compound  space group  system  functional  remark  result  experimental value
VFeCoGe  F-43m  Ta substituting for V, 1 in 8  PET-OMat-S (machine-learned potential)  -  substitution energy 0.2 eV  -
orthorhombic FeCoB2  Pmn21, no. 31  (100) surface plane, 9.0 Å thick layer  DFT-PBE  -  density of states within about 0.2 eV of the Fermi level 0.619 states/eV per atom; spin polarisation near the Fermi level -47.35 %; largest spin moment on one atom 2.076 μB  -
trigonal ordered Ga0.5Al0.5N  P3m1, no. 156  (11-20) surface plane, 4.7 Å thick layer  PBE+D3  -  electron affinity 3.8 eV  -
loellingite iron diarsenide  -  Ir_{Fe} center, substitution level 1/8  DFT (LDA)  doubtful: it includes the strain energy of another functional's geometry  substitution energy 0.1 eV  -
trigonal Mg3Zn2CdS3Se3  P31m, no. 157  -  DFT-PBEsol  -  mean electronic relative permittivity 5.561; long-wavelength refractive index (mean over directions) 2.358  -
trigonal Cd2PI  P3m1, no. 156  -  DFT-PBEsol  -  lattice constant a 4.349 Å; lattice constant c 7.561 Å; density 5.131 g/cm³; mean distance to the nearest neighbour 2.593 Å; shortest distance between two atoms 2.441 Å  -
hexagonal indium monotelluride  P-6m2, no. 187  two-dimensional structure, 2 ML  HSE06@PBE  -  calculated smallest direct gap 1.602 eV  InTe (P63/mmc): band gap = 2.1 eV (film, 1 layer, scanning tunnelling spectroscopy)
ε-iron monosilicide  -  (001) surface plane, 8.8 Å thick layer  DFT (r2SCAN)  -  net magnetic moment 0.8 μB per atom  -
triclinic Mg2CdSnZn4O8  P1, no. 1  -  DFT-PBE  doubtful  mean electron effective mass 0.72 electron masses  -
TaNb2WO8  Cmm2  -  SevenNet-0 (machine-learned potential)  doubtful: it relaxed to a cell whose proportions differ from the given one's by over 8%  volume 12 Å³ per atom  -
orthorhombic ordered PtGe0.5Si0.5  Pmn21, no. 31  (100) surface plane, 7.3 Å thick layer  PET-OMat-S (machine-learned potential)  -  surface energy 1.2 J/m²  -
TiTa2W3  P2/m  (100) surface, 11.2 Å film  DFT (r2SCAN)  -  density of states within about 0.2 eV of the Fermi level 1.112 states/eV per atom  -